Computed values

With MACE-MPA-0 (machine-learned potential), we obtain for La2LuAl3O9 (space group Cmmm, No. 65) a mean atomic volume of 10.7 Å^3/atom.
Calculations on PtNiGeSi (space group Pmc21, No. 26) with GGA-PBEsol yield an average DOS within approximately ±0.2 eV of the Fermi level of 0.255 states/eV per atom.
With optB88-vdW, we obtain for LaYO3 (space group P3m1, No. 156) a harmonic average of the effective mass of holes over crystal directions of 1.108 m_0.
With GFN1-xTB (tight binding), we obtain for SiGe (space group P63/mmc) an average DOS within approximately ±0.2 eV of the Fermi level of 0.468 states/eV per atom, a Fermi-surface average of vF of 6.437 10⁵ m/s and an energy relative to the P-6m2 phase of 368.2 meV/atom.
With GGA-PBE, we obtain for Pr3ZnC (space group Pm-3m) (on the lattice of Pr3CdC) a magnetic moment per atom of 1.45 Bohr magnetons per atom.
With PBE0@PBE, we obtain for ordered Mg0.25Cd0.25Zn0.5S (space group P3m1, No. 156) (uniaxial strain ∥ [0001]: -2%) a computed Eg^dir of 3.381 eV.
With PET-OMAD-S (machine-learned potential), we obtain for Ge5SnN8 (space group Pm) a compression modulus of 130 GPa.
With PBE+D3(BJ), we obtain for HfS2 (space group P63mc, No. 186) a mean atomic volume of 22.0 Å^3/atom.
With AM05, we obtain for Sn2CdZnO4 (space group P4/mmm) (remark: without LO-TO splitting) a maximum zone-center phonon frequency (no LO-TO splitting) of 284 cm^-1.
With GGA-PBE, we obtain for Li2PbO2 (space group C2/c, No. 15) (remark: without LO-TO splitting) a maximum zone-center phonon frequency (no LO-TO splitting) of 744 cm^-1.
Calculations on LiGaTe2 (space group R-3m, No. 166) (using the InGaTe2 cell parameters) with GGA-PBEsol yield an average DOS within approximately ±0.2 eV of the Fermi level of 0.456 states/eV per atom and a Fermi-surface average of vF of 3.811 10⁵ m/s.
Calculations on RbGeBrI2 (space group Cm, No. 8) (+3.6% strain along the [001] axis, no transverse cell relaxation) with GGA-PBE (remark: doubtful) yield an energy relative to the unstrained structure of 2.177 meV/atom.
With r²SCAN, we obtain for ZrS (space group P63/mmc) (remark: without LO-TO splitting) a maximum zone-center phonon frequency (no LO-TO splitting) of 318 cm^-1.
With GW (G0W0 from PBEsol), we obtain for TiGeO4 (space group Cmmm) (at 7.5 GPa) a computed energy gap of 3.07 eV.
Calculations on wurtzite SiC (under biaxial strain of +2.4% in the (10-10) plane, other dimensions fixed) with GFN1-xTB (tight binding) yield a lowest q = 0 optical phonon frequency ν_opt (minus sign if imaginary) of 236.1 cm^-1.
With GGA-PBE, we obtain for wurtzite ZnS (space group P63mc) an average electron effective mass of 0.18 m_0. In experiments on it, the electron mass is 0.28 m_e (experimental value quoted from Madelung's 1992 compilation).
Calculations on CsGeI3 (space group P4/mbm) with LAK yield an average electron effective mass of 0.10 m_0.
Calculations on tetragonal SiS2 (space group I-42d) with PBE+D3(BJ) yield a lowest q = 0 optical phonon frequency ν_opt (minus sign if imaginary) of 126.8 cm^-1, a relative permittivity εr (electronic contribution, averaged over directions) of 5.494, a polarization-averaged long-wavelength refractive index of 2.344 and a birefringence Δn (ne − no) of 0.045.
Calculations on TiSi2C3 (space group P3m1, No. 156) (uniaxial strain ∥ [0001]: +2%) with PET-OMat-S (machine-learned potential) yield a mean atomic volume of 11.5 Å^3/atom.
Calculations on NbIr3 (space group Pm-3m, No. 221) with GGA-PBE yield a single-crystal elastic constant C44 of 251.2 GPa, a Poisson's ratio (Voigt–Reuss–Hill average) of 0.233, a longitudinal sound speed in the polycrystalline material of 5.696 km/s, a vt (polycrystal) of 3.362 km/s and a θD from the mean sound velocity of 449.4 K.
With DFT-LDA, we obtain for CaPbZrNbO6 (space group P4mm, No. 99) (at 5 GPa) an average DOS within approximately ±0.2 eV of the Fermi level of 0.345 states/eV per atom.
Calculations on rhombohedral WS2 with RPBE yield a computed energy gap of 1.06 eV. Experiment gives it an optical gap of 2.07 eV (3R).
With optB88-vdW, we obtain for Pd3Nb2S8 (space group Pbam) an average electron effective mass of 0.60 m_0.
Calculations on InScAl4N6 (space group Cm, No. 8) with GGA-PBEsol yield an average electron effective mass of 0.29 m_0.
Calculations on ordered CdS0.25Se0.25Te0.5 (space group P3m1, No. 156) (+2% strain along the [0001] axis, no transverse cell relaxation) with HSE yield a computed energy gap of 0.61 eV.
Calculations on Na6ZnGa2 (space group C2/m) (on the lattice of Na6ZnSn2) with GGA-PBE yield a computed energy gap of 0.00 eV.
With EAM (force field), we obtain for PtAl7 (space group Cmmm, No. 65) a Hill shear modulus of 40.95 GPa and a polycrystalline Young's modulus (Hill) of 106.1 GPa.
With r²SCAN, we obtain for BeCd4Se2Te3 (space group Cm) (-2% uniaxial strain along [001]) a longest Cd bond length in the first coordination shell of 2.828 Å and a ⟨ε⊥⟩ of 0.801 %.
With MACE-MPA-0 (machine-learned potential), we obtain for Ti3MoCN3 (space group Amm2) (-2% biaxial strain in the (001) plane) a mean atomic volume of 9.5 Å^3/atom.
Calculations on ordered Hf0.6Zr0.4STe (space group P3m1, No. 156) with r2SCAN+D3(BJ) (remark: doubtful) yield an average DOS within approximately ±0.4 eV of the Fermi level of 0.166 states/eV per atom.
With GGA-PBEsol, we obtain for Cu2CoSnS4 (space group Fmm2, No. 42) a mean atomic volume of 18.7 Å^3/atom. Experimentally, Cu2CoSnS4 (I-42m) has a volume of 19.63 Å³/atom (diffraction).
With GGA-PBE, we obtain for Ag an average DOS within approximately ±0.2 eV of the Fermi level of 0.262 states/eV per atom, a Fermi-surface average of vF of 14.24 10⁵ m/s, a Hill shear modulus of 28.47 GPa, a polycrystalline Young's modulus (Hill) of 77.47 GPa, a single-crystal elastic constant C11 of 112.6 GPa and a single-crystal elastic constant C12 of 82.45 GPa. In experiments on Ag (Fm-3m), the shear modulus is 30.3 GPa (293 K, isotropic aggregate), the Young's modulus is 83 GPa (polycrystal, annealed, commercial purity), the C11 is 124 GPa (A1, single crystal, 298 K, adiabatic) and the C12 is 93.7 GPa (single crystal, 298 K).